crystal, space group, case, measured, theory, remark, result
B1 vanadium carbide, -, -, "shear modulus = 157 GPa (298 K), Young's modulus = 430 GPa (polycrystal, ultrasonic)", r2SCAN, -, shear modulus μ 229 GPa; elastic modulus (E) 555 GPa
Ru2RhGe3 (ruthenium rhodium germanide), P2_12_12_1, -, -, r2SCAN, -, shear modulus μ 67 GPa; elastic modulus (E) 177 GPa
Mg5Rh2Pd intermetallic, P4mm, (001) face, -, RPBE, -, *CO adsorption energy ΔE from RPBE -0.53 eV
Rb7TlTe4 (rubidium thallium telluride), R-3m, -, -, r2SCAN, -, theoretical density 3.57 g/cm³; energy relative to competing phases 25 meV atom⁻¹; cohesion energy 2.45 eV per atom
NbV2O6 (niobium vanadium oxide), P4_2/mnm, (100) face, -, r2SCAN, -, E_surf 1.04 J m⁻²
GaAsO3, P6_322, -, -, r2SCAN, -, sliding barrier ΔE_slide 0.91 meV/Å²; interlayer slip barrier (harder-to-shear interface if there are two) 0.91 meV/Å²
Al6Be5Ge5As16, P-4, -, -, HSE06, -, theoretical band gap 0.89 eV
Cs2Ba4Ag2Au21 intermetallic, C2/m, -, -, r2SCAN, -, net magnetization 0.00 Bohr magnetons per atom
Cu6PtO8 (copper platinum oxide), C2/m, -, -, r2SCAN, -, theoretical density 6.95 g/cm³; energy relative to competing phases 44 meV atom⁻¹; cohesion energy 4.15 eV per atom; density of states at the Fermi energy 0.31 per eV per atom
Y7CaSi8Te24, R3, -, -, r²SCAN+rVV10, -, theoretical density 4.87 g/cm³; energy relative to competing phases 50 meV atom⁻¹; cohesion energy 4.13 eV per atom; density of states at the Fermi energy 0.27 per eV per atom
gallium nitride, -, -, "density = 6.1 g/cm³ (298 K), cohesive energy = 4.64 eV per atom (wurtzite)", r2SCAN, -, theoretical density 6.11 g/cm³; energy relative to competing phases -646 meV atom⁻¹; cohesion energy 4.47 eV per atom
CrRu11AlGe11, P3, (11-22) surface, -, r2SCAN, -, E_surf 2.01 J m⁻²
Mn7Si12 (manganese silicide), I4_122, -, -, r2SCAN, -, theoretical Eg (direct) 0.11 eV
Hf2BBi2, P-3m1, (0001) face, -, r2SCAN, "on (0001), next to B and Hf", "adsorption energy ΔE_ads of H2 dissociated into neighboring fragments, calculated with r2SCAN 0.41 eV"
Cu3Ga4Al7O18 (copper gallium aluminum oxide), C2/m, -, -, "r²SCAN, without spin-orbit coupling, over all directions", -, effective mass of electrons 0.44 m_e
lithium disilicate, Pbcn, -, "Li2Si2O5 (amorphous): shear modulus = 30 GPa, Young's modulus = 81.1 GPa", r2SCAN, -, shear modulus μ 51 GPa; elastic modulus (E) 125 GPa
Li2Ti6O13, C2/m, -, -, r2SCAN, -, theoretical density 3.25 g/cm³; cohesion energy 6.42 eV per atom
copper aluminum oxide, P4_12_12, (110) face, -, r2SCAN, perhaps lowered by a distortion, E_surf 1.79 J m⁻²
BaZn2As2 (barium zinc arsenide), P-3m1, -, -, r²SCAN+rVV10, -, theoretical density 5.85 g/cm³; energy relative to competing phases 46 meV atom⁻¹; cohesion energy 3.14 eV per atom
cadmium sulfide, Imm2, -, "CdS (wurtzite, P63mc): band gap = 2.5 eV", HSE06, -, theoretical Eg (direct) 1.92 eV
PdSe2O6, P-3, "(0001) face, slab: large", -, the study of adsorption in HSE06+D4 (starting from r²SCAN+rVV10's structures), -, HSE06+D4 adsorption energy of hydrogen -1.05 eV
Na2RuO3 (sodium ruthenium oxide), C2/c, -, -, r2SCAN, -, theoretical density 4.88 g/cm³; energy relative to competing phases -15 meV atom⁻¹; cohesion energy 4.37 eV per atom
NbMnSi (niobium manganese silicide), P-62m, -, -, HSE06, the magnetic order is undecided, net magnetization 1.10 Bohr magnetons per atom
zirconium diselenide, P6_3/mmc, (10-11) face, -, r2SCAN, may be polar, E_surf 0.63 J m⁻²